DFT results

Crystal, Space group, experiment, Theory, Shear modulus of elasticity [GPa], Elastic modulus [GPa]
B4 Cr1 Y1, "Pbam, #55", -, DFT-PBEsol, 217, 491
Nb18Ga11Sb, C2, -, DFT-r2SCAN, 101, 255
Cu1 Ga1 Ni3, "Pnma, #62", -, DFT-r2SCAN, 76, 203
Ag1 Be4 Cd3 P16 Sn8, "I-4, #82", -, DFT-r2SCAN, 35, 91
Ag2 Li6 Sn1, "R-3m, #166", -, DFT-PBEsol, 20, 51
C2 N1 Ti6, "P4_2/mnm, #136", -, DFT-r2SCAN, 124, 309
SrAg8Ga4, I4/mmm, -, r2SCAN+rVV10, 22, 62
Cu1 Mg4, "C2/m, #12", -, DFT-r2SCAN, 17, 45
CoAsS, Pca21, -, r2SCAN+rVV10, 123, 290
Ba24NiHf5O36, P-3, -, DFT-r2SCAN, 39, 102
Ga4 Ni1 Tm1, "Cmcm, #63", -, DFT-r2SCAN, 53, 136
Ag3 Na1 O2, "Ibam, #72", -, DFT-r2SCAN, 16, 44
Zr3PdC, Cmcm, -, DFT-r2SCAN, 68, 178
Hf2CuP, P21/m, -, DFT-r2SCAN, 102, 254
K2 Pb1 Te2, "Cmc2_1, #36", -, r2SCAN+rVV10, 6, 15
Mg2AuGa, Fm-3m, -, DFT-r2SCAN, 19, 52
zinc blende gallium antimonide, "F-43m, #216", "shear modulus 34.2 GPa (isotropic average of measured elastic constants), Young's modulus 85 GPa (polycrystal, 298 K)", DFT-r2SCAN, 35, 86
Ag1 As1 Ge1 S1, "R3m, #160", -, DFT-r2SCAN, 24, 63
F8 K2 Mn3, "Cmmm, #65", -, r2SCAN+U, 23, 62
Ni4 P3 Sc1, "Amm2, #38", -, DFT-r2SCAN, 61, 163
Ca2 Fe1 Li1 N2, "P4_2/mnm, #136", -, DFT-r2SCAN, 44, 111
Ag1 As2 In3 Te2, "C2, #5", -, r2SCAN+rVV10, 19, 50
SrMnO2I, Cmcm, -, r2SCAN+U, 25, 64
Mo1 Pd6 Ti1, "Pmm2, #25", -, DFT-r2SCAN, 69, 187
Se1 Te1, "P3_121, #152", -, r2SCAN+rVV10, 13, 34
K2Li2SnTe4, Fmm2, -, r2SCAN+rVV10, 13, 32
NiPdSb6, C2/m, -, r2SCAN+rVV10, 35, 91
Lu2 Mg1 S4, "Fd-3m, #227", -, r2SCAN+rVV10, 28, 75
Ba2Au2In, C2/c, -, DFT-r2SCAN, 15, 40
Cr1 Cu48 Sn15, "Fmm2, #42", -, DFT-r2SCAN, 44, 119
Hf3CuN, Cmcm, -, DFT-r2SCAN, 92, 235
Hf1 Nb4 Sb4, "I4/m, #87", -, DFT-r2SCAN, 58, 145